First-principles data

Crystal & Space group & System & observed & Theory & Remark & Result \\
\hline
Pb₃GeSn₂S₂Se₄ & Amm2 & - & - & rev-vdW-DF2 & - & V/N 26.8 Å^3/atom \\
Ta2Mn2Ir3Rh & Fmmm & - & - & HSE12 & - & magnetization M 1.00 μ_B/atom \\
Ba₄Zn₂Sb₃P & Cm & - & - & r²SCAN & - & calculated VBM–CBM gap 0.72 eV \\
NaCl-type InAs & - & -4.5% uniaxial strain parallel to [110] & unstrained InAs (F-43m): highest zone-centre phonon 215 cm⁻¹ (polycrystal, far-infrared reflectivity) & r²SCAN & without LO-TO splitting & top zone-centre optical mode 130 1/cm \\
TaVPd₂ & P4mm & - & - & HSE06 & - & V/N 15.2 Å^3/atom \\
WFeIrRh & I4̄m2 & - & - & PET-OMat-S (machine-learned potential) & - & C44 171.5 GPa; Voigt-Reuss-Hill Poisson ratio ν_VRH 0.233; aggregate compressional wave velocity V_P 4.917 km/s; transverse sound velocity v_t of the polycrystalline aggregate 2.901 km/s; θ_D from elastic constants 396.5 K \\
PdZnAgCu & P4mm & - & - & HSE06 & doubtful: it relaxed to a cell whose proportions differ from the given one's by over 8%; without LO-TO splitting & top zone-centre optical mode 196 1/cm \\
Sr₂LuBiO₆ & C2/m & - & - & SevenNet-0 (machine-learned potential) & - & V/N 15.0 Å^3/atom \\
InBNP & R3m & - & - & WC & - & V/N 13.7 Å^3/atom \\
Ti₆MoAlC₄ & P6̄m2 & - & - & HISS & - & near-Fermi-level density of states (DOS, window half-width ≈ 0.4 eV) 0.342 states/eV per atom \\
PdAu₃ & I4/mmm & - & - & LDA+SOC & - & near-Fermi-level density of states (DOS, window half-width ≈ 0.2 eV) 0.336 states/eV per atom \\
NaK₂AgO₂ & I4/mmm & - & - & LDA & doubtful: it includes the strain energy of another functional's geometry & ΔH_f -1.08 eV atom⁻¹ \\
AgCuAl2S4 & I-42m & - & - & PBEsol & - & θ_D from elastic constants 332.5 K \\
Cu2SnS3 & Imm2 & - & - & HSE06 & doubtful & calculated VBM–CBM gap 0.60 eV \\
defect stannite ZnGa₂Se₄ & - & - & ZnGa2Se4 (alloy, I-42m): highest zone-centre phonon 265.3 cm⁻¹ (Raman) & r²SCAN & without LO-TO splitting & top zone-centre optical mode 272 1/cm \\
Zr3Ta2Al & Cmmm & - & - & MS-PBEl & - & V/N 20.0 Å^3/atom \\
AgYScAl & F-43m & - & - & HISS & - & C44 56.64 GPa; Voigt-Reuss-Hill Poisson ratio ν_VRH 0.270; aggregate compressional wave velocity V_P 5.102 km/s; transverse sound velocity v_t of the polycrystalline aggregate 2.863 km/s; θ_D from elastic constants 337.7 K \\
TaPt₃ & Pm3̄m & - & - & LDA & - & near-Fermi-level density of states (DOS, window half-width ≈ 0.2 eV) 1.270 states/eV per atom; average Fermi velocity 2.510 10⁵ m/s \\
CsAlSe₃ & Cc & +1.6% isotropic strain within the (001) plane & - & PET-OMAD-S (machine-learned potential) & - & V/N 32.5 Å^3/atom \\
Cs₂TiCl₄Br₂ & C2/m & - & - & DD-RSH-CAM+SOC & - & calculated VBM–CBM gap 4.80 eV \\
Hf₆PtAl₂ & P6̄2m & -1% isotropic strain within the (112̄0) plane & - & r²SCAN & - & near-Fermi-level density of states (DOS, window half-width ≈ 0.2 eV) 0.722 states/eV per atom; ΔE vs. the undeformed cell 2.864 meV/atom; average in-plane stress (σ_xx + σ_yy)/2 (tensile > 0) -2.364 GPa \\
Ag₂CuAl₄ & P4/mmm & - & - & PET-MAD-S 1.6 (machine-learned potential) & - & V/N 16.3 Å^3/atom \\
W₈Al₃B & P422 & - & - & LAK & doubtful: it includes the strain energy of another functional's geometry & ΔH_f 0.11 eV atom⁻¹ \\
NbO-type WN & - & -1% isotropic strain within the (001) plane & - & PBEsol & - & phonon-limited basal-plane resistivity at 300 K 15.02 μΩ·cm; c-axis electron-phonon resistivity at 300 K 15.39 μΩ·cm; electron-phonon coupling parameter 0.478; electronic mean free path ℓ at 300 K 7.595 nm \\